According to WC, GaCrCo2O6 (R3, #146) has a largest spin moment on one atom of 2.451 μB.
At the HSE06 level, RuRbO3 (P2_1/c, #14) (on the lattice of KRuO3) (remark: doubtful) shows a largest spin moment on one atom of 0.654 μB.
According to HSE06, AlMnLa3S7 (P6_3, #173) (spins ferromagnetic) has a largest spin moment on one atom of 4.444 μB.
At the r2SCAN level, NiCa2N2 (I4/mmm, #139) shows a largest spin moment on one atom of 1.073 μB.
According to HSE06, PtMnTe (R3m, #160) (-1.5% uniaxial strain along [1-100]) has a largest spin moment on one atom of 4.419 μB.
At the PBE+U level, CuAg11Eu2 (Pmc2_1, #26) shows a largest spin moment on one atom of 6.740 μB.
At the HSE06 level, copper cobalt tin sulfide (Fmm2, #42) shows a largest spin moment on one atom of 2.406 μB.
According to WC, α-bismuth ferrite (+2% biaxial strain in the (11-20) plane, other dimensions held) has a largest spin moment on one atom of 3.635 μB. In experiments on unstrained BiFeO3 (rhombohedrally distorted perovskite, R3c), the ordered moment is 4.11 μB (single crystal, for Fe).
According to LDA, BiMnRb (P4/nmm, #129) has a largest spin moment on one atom of 3.739 μB. Measurements on it find an ordered moment of 4.24 μB (for Mn, at 4.2 K, by neutron diffraction, on a powder).
At the DSH level, CsGdS2 (P63/mmc) shows a largest spin moment on one atom of 6.951 μB.
At the DD-RSH-CAM level, MnK2Br4 (I4/mmm, #139) (remark: not the ground state) shows a largest spin moment on one atom of 4.689 μB.
At the HSE06 level, FeScO3 (R-3c, #167) shows a largest spin moment on one atom of 0.965 μB. Experimentally, FeScO3 (R3c) has an ordered moment of 3.71 μB (for Fe, 5 K, neutron powder diffraction).
At the r2SCAN level, ZrV2S4 (Cm) shows a largest spin moment on one atom of 2.310 μB.
According to PBEsol+D3(BJ)-ATM, Chevrel-phase Mo6US8 (+3% biaxial strain in the (10-10) plane, other dimensions held) (remark: doubtful: the result may have an error that comes from the set-up or the analysis) has a largest spin moment on one atom of 2.152 μB.
At the HSE06 level, ErRbS2 (R-3m, #166) (-2% uniaxial strain along [1-100]) shows a largest spin moment on one atom of 2.964 μB.
According to HSE06, Au6PtCoMn (Cm, #8) has a largest spin moment on one atom of 4.504 μB.
According to PBEsol, CrLiCs2H6 (P-3m1, #164) (spins alternating (0001) planes) has a largest spin moment on one atom of 2.860 μB and an energy relative to the ferromagnetic start of 0.27 meV per Cr atom.
At the LDA level, In2MnS2Se2 (C2, #5) (spins up-up-down) shows a largest spin moment on one atom of 4.329 μB and an energy relative to the parallel start of -17.95 meV per Mn atom.
According to mBJ, BaPbMnO4 (I4mm) has a largest spin moment on one atom of 2.500 μB.
At the r2SCAN level, β-oxygen (O) shows a largest spin moment on one atom of 0.653 μB.
According to r2SCAN, VMnInF6 (P-31c, #163) has a largest spin moment on one atom of 4.596 μB and an energy relative to the P312 order of -0.274 meV/atom.
According to HSE06+SOC, NpNa3O4 (Fmmm, #69) has a largest spin moment on one atom of 1.818 μB and a largest orbital moment on one atom, in size of 2.675 μB.
According to r2SCAN, ZnNiMn2C (P4/mmm, #123) (spins parallel) has a largest spin moment on one atom of 3.409 μB.
According to BEEF-vdW, MnRb2Cl6 (Fm-3m, #225) (spins up-up-down-down) has a largest spin moment on one atom of 2.879 μB and an energy relative to the parallel start of -3.909 meV per Mn atom.
At the PBEsol+SOC level, K2FeSe2O6 (R-3m) shows a largest spin moment on one atom of 3.559 μB and a largest orbital moment on one atom, in size of 0.079 μB.
At the PBEsol level, CrFrS2 (R-3m, #166) (spins up-up-down-down) shows a largest spin moment on one atom of 2.640 μB and an energy relative to the parallel start of 64.43 meV per Cr atom.
At the mBEEF level, Mn2La3O7 (I4/mmm, #139) (remark: doubtful: differences from other cells or methods may come from unequal k-meshes, smearings or other settings) shows a largest spin moment on one atom of 4.081 μB.
According to WC, LaCuF6 (R-3) has a largest spin moment on one atom of 0.000 μB.
According to PBEsol, NdNi4Cu (Cmmm) (-0.75% biaxial strain in the (001) plane) has a largest spin moment on one atom of 2.903 μB and a mean in-plane stress, positive in tension of -2.148 GPa.
At the PBEsol+SOC level, NiF3 (R-3) shows a largest spin moment on one atom of 1.231 μB and a largest orbital moment on one atom, in size of 0.091 μB.
According to HSE06, SnFeAgSe4 (Imma, #74) (+2% biaxial strain in the (001) plane, other dimensions held) has a largest spin moment on one atom of 1.425 μB.
According to PBEsol, BiCrTe2 (R-3m, #166) (at 4.5 GPa) (remark: doubtful: a reported test of magnetic order or of stability may not show what is said of it) has a largest spin moment on one atom of 2.557 μB.